Formula; Space group; Case; Method; Result; measured
rock-salt SnTe; Fm-3m; no spin; HSEsol; volume 31.0 Å³ per atom; SnTe (Fm-3m): volume = 31.45 Å³/atom (diffraction)
La2PbO2; I4/mmm; -; DFT-r2SCAN; net moment 0.00 μB per atom; -
Nb2O5; C2/m; -; DFT-HSE06; "computed least direct gap 4.29 eV; computed band gap with spin-orbit coupling 4.14 eV; density 3.55 g/cm³; energy above competing phases 84 meV/atom"; "Nb2O5 (orthorhombic, Pbam): band gap = 3.5 eV; Nb2O5 (phase not stated): band gap = 3.4 eV (n-type), density = 4.47 g/cm³"
In12Sb(PF6)11F6; P-3m1; -; DFT-HSE06; computed band gap 4.92 eV; -